Simulation summary

| Compound | Space group | experiment | Method | Remark | Result |
|---|---|---|---|---|---|
| Cs2ZnGeCl6 | Fm-3m | - | HISS | - | shear modulus (Hill average) 16.63 GPa; Young's modulus (Hill average) 43.16 GPa; Poisson's ratio (Hill average) 0.298; longitudinal speed of sound in a polycrystal 3.916 km/s; transverse speed of sound in a polycrystal 2.102 km/s; elastic Debye temperature 232.4 K |
| Ca2Cl2S | P-3m1 | - | PET-OMAD-S+D3(BJ) (machine-learned potential) | - | shear modulus (Hill average) 18.05 GPa; Young's modulus (Hill average) 45.40 GPa; elastic constant C11 72.48 GPa; elastic constant C12 22.82 GPa; elastic constant C13 19.11 GPa; elastic constant C33 34.15 GPa |
| SnPb3F4Br4 | Cm | - | rVV10 | - | shear modulus (Hill average) 8.92 GPa; Young's modulus (Hill average) 23.77 GPa; highest zone-centre vibration of the computed cell 330.1 cm⁻¹; energy of mixing from SnFBr and PbFBr in the P21/m structure -2.890 meV/atom; Poisson's ratio (Hill average) 0.332 |
| hexagonal Li3P | P63/mmc | - | PBEsol | - | shear modulus (Hill average) 35.93 GPa; Young's modulus (Hill average) 83.74 GPa; elastic constant C11 103.6 GPa; elastic constant C12 22.58 GPa; elastic constant C13 3.87 GPa |
| Al2GaP3 | C222 | - | PET-OMAD-S (machine-learned potential) | - | shear modulus (Hill average) 43.42 GPa; Young's modulus (Hill average) 110.6 GPa; Poisson's ratio (Hill average) 0.273; Vickers hardness (empirical estimate) 6.557 GPa; longitudinal speed of sound in a polycrystal 6.874 km/s; transverse speed of sound in a polycrystal 3.840 km/s |
| Ni2RhSn | P4/mmm | - | MACE-MPA-0 (machine-learned potential) | - | shear modulus (Hill average) 76.77 GPa; Young's modulus (Hill average) 201.1 GPa; elastic constant C11 252.1 GPa; elastic constant C12 154.2 GPa; elastic constant C13 134.1 GPa; elastic constant C33 239.7 GPa |
| Ti2TaAl9 | Fmmm | - | PET-OMat-S (machine-learned potential) | - | shear modulus (Hill average) 84.48 GPa; Young's modulus (Hill average) 202.9 GPa; Poisson's ratio (Hill average) 0.201; longitudinal speed of sound in a polycrystal 7.060 km/s; transverse speed of sound in a polycrystal 4.320 km/s; elastic Debye temperature 564.9 K |
| S2Se2SnTi | Imm2 | - | PET-OMAD-S (machine-learned potential) | - | shear modulus (Hill average) 19.68 GPa; Young's modulus (Hill average) 50.06 GPa; Poisson's ratio (Hill average) 0.272; longitudinal speed of sound in a polycrystal 3.635 km/s; transverse speed of sound in a polycrystal 2.034 km/s; elastic Debye temperature 238.4 K |
| Li2Na2O4Sn | C2/m | - | PBEsol | - | shear modulus (Hill average) 42.48 GPa; Young's modulus (Hill average) 105.9 GPa; Poisson's ratio (Hill average) 0.246; longitudinal speed of sound in a polycrystal 5.784 km/s; transverse speed of sound in a polycrystal 3.356 km/s |
| zircon-type LuPO4 | I41/amd | shear modulus = 73.3 GPa (Hill average of elastic constants measured by Brillouin scattering), Young's modulus = 192.1 GPa (Hill average of elastic constants measured by Brillouin scattering), C11 = 320 GPa (Brillouin scattering), C12 = 36 GPa (Brillouin scattering), C13 = 115 GPa (Brillouin scattering), C33 = 382 GPa (Brillouin scattering) | PET-OMAD-S (machine-learned potential) | - | shear modulus (Hill average) 68.62 GPa; Young's modulus (Hill average) 172.0 GPa; elastic constant C11 211.0 GPa; elastic constant C12 54.56 GPa; elastic constant C13 60.16 GPa; elastic constant C33 284.1 GPa |
| gallium phosphide | Cmc2_1 | GaP (F-43m): shear modulus = 55.3 GPa (isotropic average of measured elastic constants), Young's modulus = 140 GPa, Poisson's ratio = 0.244 (isotropic average of measured elastic constants), longitudinal speed of sound = 6.3 km/s, transverse speed of sound = 3.75 km/s | PET-OMAD-S (machine-learned potential) | - | shear modulus (Hill average) 44.38 GPa; Young's modulus (Hill average) 111.7 GPa; highest zone-centre vibration of the computed cell 355.6 cm⁻¹; Poisson's ratio (Hill average) 0.259; longitudinal speed of sound in a polycrystal 5.726 km/s; transverse speed of sound in a polycrystal 3.267 km/s |
| O6PdPtSr2 | P312 | - | SevenNet-0 (machine-learned potential) | - | shear modulus (Hill average) 29.66 GPa; Young's modulus (Hill average) 79.67 GPa; highest zone-centre vibration of the computed cell 582.8 cm⁻¹; energy of mixing from SrPdO3 and SrPtO3 in the P6322 structure -4.474 meV/atom; Poisson's ratio (Hill average) 0.343; longitudinal speed of sound in a polycrystal 4.560 km/s |
| BaCaZnMg | F-43m | - | PET-OMat-S (machine-learned potential) | - | shear modulus (Hill average) 10.94 GPa; Young's modulus (Hill average) 27.72 GPa; elastic constant C11 30.30 GPa; elastic constant C12 14.61 GPa; elastic constant C44 13.67 GPa; Poisson's ratio (Hill average) 0.267 |
| Ag2CuNi | P4/mmm | - | PET-OMat-S (machine-learned potential) | - | shear modulus (Hill average) 35.49 GPa; Young's modulus (Hill average) 97.02 GPa; elastic constant C11 166.3 GPa; elastic constant C12 84.35 GPa; elastic constant C13 115.2 GPa; elastic constant C33 130.9 GPa |
| Br6PoRb2 | I4/m | - | SG4 | - | shear modulus (Hill average) 3.27 GPa; Young's modulus (Hill average) 8.53 GPa; elastic constant C11 13.07 GPa; elastic constant C12 3.35 GPa; elastic constant C13 5.11 GPa |
| Ag2HgO4 | I4_1/a | - | PET-OMat-S+D3(BJ) (machine-learned potential) | - | shear modulus (Hill average) 30.04 GPa; Young's modulus (Hill average) 81.84 GPa; elastic constant C11 146.0 GPa; elastic constant C12 78.87 GPa; elastic constant C13 70.83 GPa; elastic constant C33 158.5 GPa |
| MgCdHg2Te4 | P-42m | - | PBEsol | - | shear modulus (Hill average) 13.30 GPa; Young's modulus (Hill average) 35.92 GPa; highest zone-centre vibration of the computed cell 244.0 cm⁻¹; energy of mixing from MgCd3Te4 and MgHg3Te4 in the P-43m structure 1.603 meV/atom; Poisson's ratio (Hill average) 0.351; longitudinal speed of sound in a polycrystal 3.011 km/s |
| CaF6LuNa | P3 | - | PBEsol | - | shear modulus (Hill average) 47.13 GPa; Young's modulus (Hill average) 119.9 GPa; elastic constant C11 145.7 GPa; elastic constant C12 53.91 GPa; elastic constant C13 58.85 GPa |
| Sc6N3SO2 | C2/m | - | MACE-MPA-0 (machine-learned potential) | - | shear modulus (Hill average) 125.3 GPa; Young's modulus (Hill average) 303.5 GPa; highest zone-centre vibration of the computed cell 516.3 cm⁻¹; energy of mixing from Sc2NO and Sc2NS in the R-3m structure 64.67 meV/atom; Poisson's ratio (Hill average) 0.211; longitudinal speed of sound in a polycrystal 8.963 km/s |
| AlB4PSb4 | R3m | - | PET-MAD-S 1.6 (machine-learned potential) | - | shear modulus (Hill average) 54.50 GPa; Young's modulus (Hill average) 136.3 GPa; elastic constant C11 159.2 GPa; elastic constant C12 40.19 GPa; elastic constant C13 54.68 GPa; elastic constant C33 213.9 GPa |
| CaMg2SbAs | P3m1 | - | PBEsol | - | shear modulus (Hill average) 31.33 GPa; Young's modulus (Hill average) 76.94 GPa; elastic constant C11 90.71 GPa; elastic constant C12 33.13 GPa; elastic constant C13 25.50 GPa |
| Mg3RhSc4 | P4/mmm | - | SevenNet-0 (machine-learned potential) | doubtful: it relaxed to a cell whose proportions differ from the given one's by over 8% | shear modulus (Hill average) 13.20 GPa; Young's modulus (Hill average) 36.87 GPa; elastic constant C11 85.23 GPa; elastic constant C12 58.11 GPa; elastic constant C13 57.19 GPa; elastic constant C33 55.57 GPa |
| ordered In0.6Al0.4P0.8Sb0.2 | R3m | - | PET-MAD-S 1.6 (machine-learned potential) | - | shear modulus (Hill average) 30.50 GPa; Young's modulus (Hill average) 78.97 GPa; elastic constant C11 109.3 GPa; elastic constant C12 42.90 GPa; elastic constant C13 37.56 GPa; elastic constant C33 121.6 GPa |
| ZrZnCoAl | F-43m | - | PBEsol | - | shear modulus (Hill average) 50.17 GPa; Young's modulus (Hill average) 135.4 GPa; elastic constant C11 189.1 GPa; elastic constant C12 129.3 GPa; elastic constant C44 70.98 GPa; Poisson's ratio (Hill average) 0.349 |
| Li2S4SiZn | Pmn2_1 | - | PET-OMat-S+D3(BJ) (machine-learned potential) | - | shear modulus (Hill average) 19.89 GPa; Young's modulus (Hill average) 52.80 GPa; Poisson's ratio (Hill average) 0.328; longitudinal speed of sound in a polycrystal 5.444 km/s; transverse speed of sound in a polycrystal 2.757 km/s; elastic Debye temperature 346.7 K |
| ordered Y2Si1.5Ge0.5O7 | Pm | - | PBEsol | - | shear modulus (Hill average) 57.69 GPa; Young's modulus (Hill average) 146.7 GPa; highest zone-centre vibration of the computed cell 1004 cm⁻¹; energy of mixing from Y2Si2O7 and Y2Ge2O7 in the P21/m structure 3.394 meV/atom; Poisson's ratio (Hill average) 0.271; longitudinal speed of sound in a polycrystal 6.544 km/s |
| AsBa4Br4Cl | Immm | - | PET-OMat-S (machine-learned potential) | - | shear modulus (Hill average) 10.00 GPa; Young's modulus (Hill average) 25.35 GPa; highest zone-centre vibration of the computed cell 145.4 cm⁻¹; energy of mixing from Ba4AsBr5 and Ba4AsCl5 in the Immm structure 6.920 meV/atom; Poisson's ratio (Hill average) 0.268; longitudinal speed of sound in a polycrystal 2.812 km/s |
| BaHf3S8Sr | Cm | - | MACE-MPA-0 (machine-learned potential) | - | shear modulus (Hill average) 17.08 GPa; Young's modulus (Hill average) 46.09 GPa; highest zone-centre vibration of the computed cell 341.3 cm⁻¹; Poisson's ratio (Hill average) 0.349; longitudinal speed of sound in a polycrystal 3.887 km/s; transverse speed of sound in a polycrystal 1.872 km/s |
| O3Ra4S | C2/m | - | PBEsol | - | shear modulus (Hill average) 17.51 GPa; Young's modulus (Hill average) 45.68 GPa; highest zone-centre vibration of the computed cell 370.7 cm⁻¹; energy of mixing from RaO and RaS in the P63/mmc structure 80.03 meV/atom; Poisson's ratio (Hill average) 0.304; longitudinal speed of sound in a polycrystal 2.838 km/s |
| TaAgCu2 | Fm-3m | - | PET-MAD-S 1.6 (machine-learned potential) | - | shear modulus (Hill average) 65.08 GPa; Young's modulus (Hill average) 172.1 GPa; elastic constant C11 276.4 GPa; elastic constant C12 67.53 GPa; elastic constant C13 140.5 GPa; elastic constant C33 203.9 GPa |
| Br2CdCl2K2 | I4/mmm | - | WC | - | shear modulus (Hill average) 7.62 GPa; Young's modulus (Hill average) 20.23 GPa; elastic constant C11 42.88 GPa; elastic constant C12 8.21 GPa; elastic constant C13 10.08 GPa |
| ordered Cd0.8Hg0.2S | I-4m2 | - | SevenNet-l3i5 (machine-learned potential) | - | shear modulus (Hill average) 15.23 GPa; Young's modulus (Hill average) 41.67 GPa; elastic constant C11 77.77 GPa; elastic constant C12 33.86 GPa; elastic constant C13 46.53 GPa; elastic constant C33 64.00 GPa |